At the PET-MAD-S 1.6 (machine-learned potential) level, hexagonal close-packed Lu (at 4 GPa) shows a volume of 25.9 Å³ per atom. As measured, Lu (P63/mmc) at ambient pressure has a volume of 29.69 Å³/atom (diffraction).

According to r2SCAN+D3(BJ), NaCl-type SrSe has a hole mass (harmonic mean over directions) of 0.467 m_e.

At the PBEsol level, OsAl2 [I4/mmm, tetragonal] ((110)-plane biaxial strain: +1%) shows a longitudinal speed of sound in a polycrystal of 6.251 km/s, a transverse speed of sound in a polycrystal of 3.848 km/s and an elastic Debye temperature of 524.9 K.

According to PBE, TiAgCuW [P4mm, tetragonal] (remark: doubtful) has a magnetic moment of 0.08 μB per atom.

According to PBEsol, rock-salt YSe [Fm-3m] has an electron-phonon coupling constant λ of 0.779 and an electrons' mean free path at 300 K of 3.616 nm.

At the PBEsol level, Na2BrCl [P4/mmm, tetragonal] shows a bulk modulus of 24 GPa.

At the GLLB-SC level, Cd2SSe [P-4m2, tetragonal] (under uniaxial strain of +2% in the [001] direction) shows a hole mass (harmonic mean over directions) of 0.312 m_e.

At the r²SCAN level, rutile-type IrO2 shows a density of states within about 0.2 eV of the Fermi level of 0.472 states/eV per atom.

At the PBEsol level, strontiofluorite (SrF2) shows a shear modulus (Hill average) of 34.44 GPa, a Young's modulus (Hill average) of 89.40 GPa, an elastic constant C11 of 125.5 GPa, an elastic constant C12 of 47.76 GPa, an elastic constant C44 of 31.77 GPa and a highest zone-centre vibration of the computed cell of 350.7 cm⁻¹. Experimentally, SrF2 (Fm-3m) has a shear modulus of 34.5 GPa, a Young's modulus of 89 GPa, a C11 of 123.5 GPa (fluorite, single crystal, 300 K, ultrasonic), a C12 of 43.1 GPa (CaF2 type, single crystal, 298 K) and a C44 of 31.9 GPa (298 K, ultrasonic pulse superposition).

According to EAM (force field), WMo2Pt [P4/mmm, tetragonal] has a shear modulus (Hill average) of 32.00 GPa, a Young's modulus (Hill average) of 89.56 GPa, an elastic constant C11 of 174.8 GPa, an elastic constant C12 of 137.5 GPa, an elastic constant C13 of 138.8 GPa and an elastic constant C33 of 157.0 GPa.

According to PBEsol, CuAu-ordered InGaSb2 [P-4m2, tetragonal] has a volume of 31.6 Å³ per atom.

According to PET-OMat-S (machine-learned potential), Ag3Rh [P-6m2, hexagonal] has a formation energy of 0.13 eV per atom.

According to LDA, IrCu [P4/mmm, tetragonal] has a bulk modulus of 274 GPa.

According to r²SCAN, SrLi [Pm-3m] has a density of states within about 0.2 eV of the Fermi level of 0.969 states/eV per atom, a mean Fermi velocity of 5.161 10⁵ m/s, a Drude plasma energy (mean over directions) of 4.896 eV and a resistivity times mean free path, ρλ (mean over directions) of 12.89 10⁻¹⁶ Ω m².

At the PBE+D3(BJ) level, β-Li3N shows an electron effective mass of 0.31 electron masses.

At the PBEsol level, YAuO2 [P6_3/mmc, hexagonal] shows a density of 8.163 g/cm³, a mean distance to the nearest neighbour of 2.071 Å, a lattice constant a of 3.533 Å, a lattice constant c of 11.96 Å and a mean distance from the Au site to its 2 nearest neighbours of 2.006 Å.